Simulation summary

We ran rSCAN on Pb₃CdSe₄ (C2/m) (under biaxial strain of +3% in the (100) plane) and found that its mean atomic volume is 28.4 Å³ per atom. When YTaO₄ (Pmma) is calculated with r2SCAN, the mean atomic volume is 22.1 Å³ per atom. In the lab, YTaO4 (P2/c) shows a volume of 12.25 Å³/atom (diffraction). We ran rev-vdW-DF2 on PtMoTe₄ (P2/m) (under 1 GPa pressure) and found that its mean atomic volume is 25.3 Å³ per atom. When ZnSc₂SiO₆ (I4/m) (under 4 GPa pressure) is calculated with rigid-ion Morse (force field), the mean atomic volume is 10.1 Å³ per atom.